Computed values

At the GGA-PBE level, RbMnTe2 (I-4m2) (+1% biaxial strain in the (100) plane) shows a net moment of 1.00 μB/atom.

At the PET-OMat-S (machine-learned potential) level, brannerite-type MnV2O6 (C2/m, monoclinic) ((010) plane strained biaxially by -3%) shows a volume of 11.3 Å³/atom. In the lab, unstrained MnV2O6 (C2/m) shows a volume of 11.39 Å³/atom (diffraction).

At the revPBE level, Ru3Co2NiCu2 (C222, orthorhombic) shows a density of states within about 0.2 eV of the Fermi level of 1.350 states/eV per atom, a spin polarisation near the Fermi level of -19.09 % and a largest spin moment on one atom of 1.137 μB.

According to optB88-vdW, BaSrHf2O6 (Fm-3m) has a calculated smallest direct gap of 3.612 eV.

At the MACE-MPA-0 (machine-learned potential) level, TiYAl2O6 (R32) (remark: without LO-TO splitting) shows a top optical phonon of 768 cm-1.

According to LAK, NaCl-type NaBr has a hole mass (harmonic mean over directions) of 1.028 m_e.

At the GGA-PBE level, ordered Ta0.5Nb0.5N (Cm, monoclinic) shows an energy of formation of -1.17 eV/atom.

At the LDA (VWN) level, RuPt (R-3m, rhombohedral) (+1% biaxial (0001) strain at constant perpendicular cell length) shows a density of states within about 0.2 eV of the Fermi level of 1.436 states/eV per atom and a mean Fermi velocity of 4.326 10⁵ m/s.

According to GGA-PBE, wurtzite BAs (P63mc, hexagonal) has a volume of 14.0 Å³/atom. In the lab, BAs (F-43m) shows a volume of 13.63 Å³/atom (diffraction).

According to GGA-PBE, LiAlS2 (P3m1, trigonal) (+3% biaxial (0001) strain at constant perpendicular cell length) has a calculated smallest direct gap of 1.379 eV.

According to PET-OMat-S (machine-learned potential), YSc4GaN6 (Cm, monoclinic) ((100) plane strained biaxially by +0.5%) has an energy relative to the unstrained cell of 0.708 meV/atom and a mean in-plane stress, positive in tension of 1.928 GPa.

According to SevenNet-0 (machine-learned potential), Mn2CO (P-6m2, hexagonal) has a volume of 10.4 Å³/atom.